{"compound": "cubic NbV", "space_group": "Pm-3m, cubic", "method": "r²SCAN", "remark": "doubtful: it includes the strain energy of another functional's geometry", "enthalpy of mixing ΔH_mix with respect to pure Im-3m vanadium and Im-3m niobium [meV per atom]": 58.76}
{"compound": "α-alane (AlH3)", "system": "at 6 GPa", "method": "PET-OMAD-S (machine-learned potential)", "remark": "without LO-TO splitting", "ω_max(Γ) [cm⁻¹]": 1945}
{"compound": "zinc-blende ZnS", "space_group": "F-43m, cubic", "system": "biaxially strained by +3% in the (001) plane", "method": "WC", "calculated E_g^dir [eV]": 1.831, "measured": "unstrained ZnS (zincblende, F-43m): band gap = 3.7 eV (300 K)"}
{"compound": "tetragonal SnGeO4", "space_group": "I-4m2, tetragonal", "method": "rigid-ion Morse (force field)", "mean atomic volume [A^3/atom]": 12}
{"compound": "PbSb2O6-type SrSb2O6", "method": "GGA-PBEsol", "elastic constant C33 [GPa]": 102.8, "elastic constant C44 [GPa]": 40.85, "Poisson's ratio (Hill)": 0.291, "longitudinal sound velocity v_l (polycrystalline) [km/s]": 5.471, "polycrystalline transverse sound velocity [km/s]": 2.970, "θ_D from the mean sound velocity [K]": 404.0}
{"compound": "trigonal MgGeN2", "space_group": "P3m1, trigonal", "method": "SCAN", "mean atomic volume [A^3/atom]": 12}
{"compound": "cubic Ba3CaS4", "space_group": "Pm-3m, cubic", "method": "GGA-PBEsol", "θ_D from the mean sound velocity [K]": 280.9}
{"compound": "cubic AlSb", "space_group": "F-43m, cubic", "system": "biaxially strained by +1% in the (001) plane", "method": "PBE+SOC", "mean atomic volume [A^3/atom]": 31, "measured": "unstrained AlSb (F-43m): volume = 28.86 Å³/atom (diffraction)"}